Formula; Space group; Case; Method; Remark; Result; measured
TaVN; P4/nmm; -; PBE; -; average volume per atom 12 Å³ per atom; -
G-phase Hf6Ni16Ge7; -; Sn replacing Ge (site 2 of 2), 1 out of 7; PBE; -; near-Fermi-level density of states (DOS, window half-width ≈ 0.4 eV) 0.601 states/eV per atom; -
Ti3Co3Ge2Si; No. 143; -; rev-vdW-DF2; -; near-Fermi-level density of states (DOS, window half-width ≈ 0.4 eV) 0.749 states/eV per atom; -
hexagonal ZnTiO3 (0001); -; d_slab = 9.2 Å; PET-OMat-S (machine-learned potential); -; E_surf 0.5 J/m²; -
TaFe2; No. 227; neutral Fe on the Ta site, 24-atom simulation cell; PBEsol; -; "near-Fermi-level density of states (DOS, window half-width ≈ 0.4 eV) 1.239 states/eV per atom; spin polarisation in the vicinity of the Fermi level -13.38 %; largest on-site spin moment 2.359 μ_B"; -
chalcopyrite AgGaS2; I-42d; neutral Ag interstitial, 32-atom cell, from the pure elements; PBE; -; defect formation energy 2.3 eV; -
FeNiSi4 (11-20); No. 166; d_slab = 7.6 Å; PBEsol; doubtful: it includes the strain energy of another functional's geometry; E_surf 1.8 J/m²; -
In2TeSe; Cm; sheet, 2 layers; HSE06@PBE; doubtful; conduction band minimum below the vacuum level 4.0 eV; -
Ru6Ga5Al; Pmmm; Cu substituting for Ru (next to 8 Ga), 16.7% Cu; revPBE; doubtful; near-Fermi-level density of states (DOS, window half-width ≈ 0.4 eV) 0.503 states/eV per atom; -
TaNbMo3; No. 160; -; revPBE; -; near-Fermi-level density of states (DOS, window half-width ≈ 0.2 eV) 0.524 states/eV per atom; -
Ta2O5 (010); No. 65; d_slab = 6.6 Å; WC; -; calculated minimum direct energy gap 2.858 eV; bulk Ta2O5 (Amm2): band gap 4.0 eV (powder, diffuse reflectance)
RuZnB4; No. 25; neutral B vacancy (site 2 of 2), 24-atom simulation cell; PBE; -; "mean radial shift ⟨Δr⟩ of the defect's first neighbours (negative if inward) -0.027 Å; greatest distance moved by any host atom 0.179 Å"; -
B2 MgAu; -; neutral Au on the Mg site, 32-atom supercell, Mg-rich conditions; PBE+D3; doubtful: it includes the strain energy of another functional's geometry; defect formation energy 2.2 eV; -
CdHg7Zn2Te10; No. 1; -; PBEsol; -; average distance from Hg to its 4 nearest neighbors 2.816 Å; -
wurtzite-derived MgGeN2; -; -; SevenNet-l3i5+D3(BJ) (machine-learned potential); -; enthalpy of formation -0.7 eV/atom; -
In2GaSe2S; -; free-standing 2D crystal; PBE0@PBE; -; calculated energy gap 2.9 eV; -
GaSb (110); -; d_slab = 8.8 Å; PBE; -; "⟨dNN⟩ 2.680 Å; height difference between the highest and lowest nuclei in the film 7.184 Å; smallest interatomic separation 2.667 Å"; -
HfSnS2Se2; -; Cl replacing S in a sheet, 25% Cl-doped; PBEsol; doubtful; WF 5.2 eV; -
Cd4S3Te; No. 166; In replacing Cd (next to 6 S), 1 out of 16; r²SCAN; -; "a-axis lattice constant 3.968 Å; c lattice constant 39.22 Å; mean dopant–neighbour distance over the 6 closest atoms 2.726 Å; volume change per atom 0.700 %"; -
BiSbI6; -; sheet; PET-OMat-S+D3(BJ) (machine-learned potential); doubtful: the cell and its end members may not have kept one structure; ΔE_mix vs. isostructural 2D BiI3 and 2D SbI3 0.516 meV/atom; -
Cu2Sb; No. 129; -; r²SCAN; -; near-Fermi-level density of states (DOS, window half-width ≈ 0.4 eV) 0.270 states/eV per atom; -
trirutile Fe2TeO6; -; Se replacing Te, 1 out of 4; r²SCAN; not the ground state; "near-Fermi-level density of states (DOS, window half-width ≈ 0.4 eV) 0.071 states/eV per atom; spin polarisation in the vicinity of the Fermi level 3.08 %; total spin moment per cell 40 μ_B; largest on-site spin moment 3.964 μ_B"; -
PtCu (100); No. 12; d_slab = 14.6 Å; PBEsol; -; calculated energy gap 0.0 eV; -
Al3GaP2N2; No. 36; -; PBE; doubtful: the gap is so narrow that the bands may be inverted; electron band mass 0.22 m_e; -
ZnSiCS; -; (11-20) film, about 8 Å thick (on the ordered crystal's own axes); PBE; -; conduction band minimum below the vacuum level 4.0 eV; -
ferroelectric NaNO2; -; -; PBE+D2; -; calculated minimum direct energy gap 2.649 eV; optical gap 3.14 eV (293 K)
CsRbAu2; No. 123; -; r²SCAN; -; calculated energy gap 0.7 eV; -
InGaZnO4; No. 160; Pb replacing Ga, 1 out of 4; LDA; doubtful; "total spin moment per cell 0.119 μ_B; largest on-site spin moment 0.053 μ_B"; -
MgZnO2; No. 160; -; HSE06@PBE; -; "calculated widest DOS gap near the Fermi level EF 3.350 eV; calculated E_LUMO − E_HOMO 3.350 eV"; Mg0.5Zn0.5O (alloy): band gap 4.5 eV (film)
Sb2SeTe2; No. 160; free-standing 2D crystal, 3-layer stack; LAK; doubtful: the gap is so narrow that the bands may be crossed or inverted; calculated minimum direct energy gap 0.142 eV; bulk Sb2SeTe2 (alloy, R-3m): band gap 0.38 eV (4.2 K, infrared transmission)
HfZrTi4N6; No. 12; -; r²SCAN; -; "a-axis lattice constant 15.93 Å; cell parameter along the b axis 3.080 Å; c lattice constant 5.342 Å; lattice parameter β (conventional cell) 109.6 degrees"; -
Au3Cd2; C2/m; -; revPBE; -; near-Fermi-level density of states (DOS, window half-width ≈ 0.2 eV) 0.253 states/eV per atom; -